{"compound": "Zr2NTe2", "space_group": "P-3m1", "method": "r2SCAN, from the optical spectrum", "plasma energy of the free electrons [eV]": 3.41}
{"compound": "LaSm2Th4N7", "space_group": "P1", "method": "r2SCAN, from the optical spectrum", "plasma energy of the free electrons [eV]": 4.98}
{"compound": "TaNb3S8", "space_group": "P-6m2", "method": "r2SCAN, from the optical spectrum", "plasma energy of the free electrons [eV]": 2.89}
{"compound": "MgPdSn", "space_group": "F-43m", "method": "r2SCAN, from the optical spectrum", "plasma energy of the free electrons [eV]": 7.58}
{"compound": "1T-IrTe2", "expt.": "plasma energy 4.84 eV (single crystal, in the basal plane, 300 K, reflectance)", "method": "r2SCAN, from the optical spectrum", "plasma energy of the free electrons [eV]": 5.18}
{"compound": "Sc3O4", "space_group": "Cmmm", "method": "r2SCAN, from the optical spectrum", "plasma energy of the free electrons [eV]": 3.91}
{"compound": "Li4CuZnSi2", "space_group": "P-4m2", "system": "wavelength: 633, thickness: 10", "method": "PBEsol, from the optical spectrum", "plasma energy of the free electrons [eV]": 5.51}
{"compound": "La2Sb2O7", "space_group": "Fd-3m", "method": "r2SCAN, from the optical spectrum", "plasma energy of the free electrons [eV]": 1.82}